{"formula": "AlInPd2Ta2", "sg": "P-4m2", "xc": "LDA", "calculated smallest direct gap [eV]": 0.288}
{"formula": "C6HfSi2Ti3", "sg": "P3m1", "xc": "B3PW91", "calculated smallest direct gap [eV]": 1.897}
{"formula": "CuGaSe4Sn", "sg": "I-4", "xc": "r2SCAN", "calculated smallest direct gap [eV]": 0.793}
{"formula": "BrCoO", "sg": "Pmmn", "xc": "HSE06", "calculated smallest direct gap [eV]": 2.353}
{"formula": "Ba6SSe3Te2", "sg": "C2/m", "case": "-2.4% biaxial strain in the (100) plane, other dimensions held", "xc": "HSE06", "calculated smallest direct gap [eV]": 2.435, "energy relative to the unstrained cell [meV/atom]": 13.92, "mean in-plane stress, positive in tension [GPa]": -2.685}
{"formula": "InN6Sc5", "sg": "P4/mmm", "case": "-1% (001) biaxial strain", "xc": "HSEsol", "calculated smallest direct gap [eV]": 1.067}
{"formula": "CdPb3S4", "sg": "P-43m", "xc": "evGW0@PBEsol", "calculated smallest direct gap [eV]": 1.928, "median energy of the optical transitions [eV]": 5.152}
{"formula": "Br2HfSe", "sg": "R3m", "xc": "RS-DDH", "calculated smallest direct gap [eV]": 3.499}
{"formula": "Ga2S3TeTl2", "sg": "Pm", "xc": "HSE06", "calculated smallest direct gap [eV]": 1.001}
{"formula": "C4H7BrINTe2", "sg": "Cc", "case": "under an applied pressure of 3 GPa", "xc": "r2SCAN", "calculated smallest direct gap [eV]": 1.775}
{"formula": "C18H10Cl2O2S2", "sg": "P-1", "case": "+0.75% uniaxial strain along [100]", "xc": "HSE06+D3", "calculated smallest direct gap [eV]": 2.088, "energy relative to the unstrained cell [meV/atom]": -0.016, "uniaxial stress, positive in tension [GPa]": 0.031, "observed": "unstrained C18H10Cl2O2S2 (P-1): optical gap = 2.08 eV (295 K, optical spectroscopy)"}
{"formula": "Al2CdO4", "sg": "Imma", "case": "using the CdFe2O4 cell parameters", "xc": "r²SCAN+rVV10", "calculated smallest direct gap [eV]": 2.315}